First-principles data

HfTi$_{4}$Bi$_{4}$ (I4/m, #87) was studied in r2SCAN meta-GGA, where its orbital-resolved DOS at E$_{F}$ for Hf 5d (eV⁻¹ per Hf atom) equals 0.58, its orbital-resolved DOS at E$_{F}$ for Ti 3d (eV⁻¹ per Ti atom) equals 0.86, its orbital-resolved DOS at E$_{F}$ for Bi 6s (eV⁻¹ per Bi atom) equals 0.007 and its orbital-resolved DOS at E$_{F}$ for Bi 6p (eV⁻¹ per Bi atom) equals 0.13. Within r2SCAN meta-GGA, Mg$_{2}$RhZn$_{6}$ (P4$_{2}$/mnm, #136) is found to have a hyperbolic bandwidth of 0.00 eV and an avg. Im ε$_{inter}$ for λ from 800 to 2500 nm of 45. BaCuIn$_{2}$ (Cmcm, #63) was studied in r2SCAN meta-GGA, where its magnitude of the Cu quadrupole coupling constant equals 9.55 MHz, its highest-frequency Cu NQR line equals 5.04 MHz, its principal EFG component V$_{zz}$ at the In site equals 6.54 ×10²¹ V/m², its In quadrupolar asymmetry parameter η$_{Q}$ equals 0.92, its magnitude of the In quadrupole coupling constant equals 122 MHz and its highest-frequency In NQR line equals 18.9 MHz. Experimentally, Ag3Sn (Cu3Ti type (oP8), Pmmn) has a density of 9.93 g/cm³. Experimentally, Ag3Sn (Pmmn) has a Young's modulus of 75 GPa (nanoindentation). Ag3Sn (I4/mmm) was studied in r2SCAN meta-GGA, where its shear modulus G equals 22.3 GPa, its Young's modulus equals 61.6 GPa, its Poisson ratio equals 0.38, its D$_{calc}$ equals 9.73 g/cm^3, its bulk modulus equals 87.3 GPa and its A^U equals 0.97. Within r2SCAN+U, Br6MgNaU (P-31c) is found to have an ab-plane effective electron mass of 2.8 m₀ and a c-axis electron effective mass of 40 m₀. Within r2SCAN meta-GGA, La$_{2}$Rh$_{3}$AuSb$_{4}$ (P-4m2, #115) is found to have a Drude plasma energy ħΩ_p of 3.81 eV, a v$_{F}$,rms of 5.67 ×10⁵ m/s, an interconnect figure of merit ρλ of 20.3 ×10⁻¹⁶ Ω m², a lowest Drude plasma frequency of 2.46 eV, a largest intraband plasma frequency of 4.32 eV and a ρ × λ (best axis) of 15.7 ×10⁻¹⁶ Ω m². Ag$_{2}$TcF$_{6}$ (P4$_{2}$/mnm, #136) was studied in r2SCAN shifted to the HSE06 gap, where its ordinary index n$_{o}$ at 589 nm (E ⊥ c) equals 1.70 and its refractive index along the c axis at 589 nm equals 1.71. Within r2SCAN meta-GGA, Mg8Pd2Sn (Imm2) is found to have a Drude plasma energy ħΩ_p of 4.84 eV, a v$_{F}$,rms of 7.87 ×10⁵ m/s, an interconnect figure of merit ρλ of 17.4 ×10⁻¹⁶ Ω m², a lowest Drude plasma frequency of 4.36 eV, a largest intraband plasma frequency of 5.48 eV and a ρ × λ (best axis) of 13.9 ×10⁻¹⁶ Ω m². Within r2SCAN meta-GGA, FeSi-type AuBe is found to have a volume-normalized absorption cross section of a small nanosphere in water (400–700 nm) of 19 μm²/μm³ and a volume-normalized absorption cross section of a small nanosphere in water (700–1350 nm) of 2.7 μm²/μm³. CsK$_{2}$VF$_{6}$ (P2$_{1}$/c, #14) was studied in r2SCAN+U, where its magnetization M equals 0.2 μB per atom. La(SH)S (P2$_{1}$/m, #11) was studied in r2SCAN meta-GGA, where its shortest H–S distance equals 1.34 Å and its shortest La–S distance equals 2.88 Å. Within r2SCAN meta-GGA, La$_{6}$Ir$_{2}$In (C2/m, #12) is found to have a Drude plasma energy ħΩ_p of 2.53 eV, a v$_{F}$,rms of 3.26 ×10⁵ m/s, an interconnect figure of merit ρλ of 26.8 ×10⁻¹⁶ Ω m², a lowest Drude plasma frequency of 2.24 eV, a largest intraband plasma frequency of 2.77 eV and a ρ × λ (best axis) of 22.4 ×10⁻¹⁶ Ω m².